DFT results

Formula & Symmetry & Functional & Remark & Volume [Å³ per atom] & experimental value \\
\hline
CuPt-ordered In$_{0.5}$Ga$_{0.5}$Sb & - & PBEsol & - & 32.4 & - \\
SbAsS3 & Pmn21 & PET-MAD-S 1.6+D3(BJ) (machine-learned potential) & - & 23.6 & - \\
monoclinic InSc$_{5}$N$_{6}$ & C2/m & PBEsol & - & 11.4 & - \\
monoclinic ordered AlP$_{0.75}$Sb$_{0.25}$ & Cm & SevenNet-0 (machine-learned potential) & - & 22.6 & - \\
monoclinic ordered SnSi$_{0.5}$Ge$_{1.5}$N$_{4}$ & Pm & PBEsol & - & 13.4 & - \\
coloradoite (mercury telluride) & - & PBE & - & 37.3 & volume = 33.85 Å³/atom (diffraction) \\
triclinic ordered Si$_{0.5}$Ge$_{1.5}$As$_{2}$O & P1 & PBEsol & - & 20.7 & - \\
tetragonal CoFe$_{2}$Mn & P4mm & MEAM (force field) & doubtful: it relaxed to a cell whose proportions differ from the given one's by over 8% & 11.6 & - \\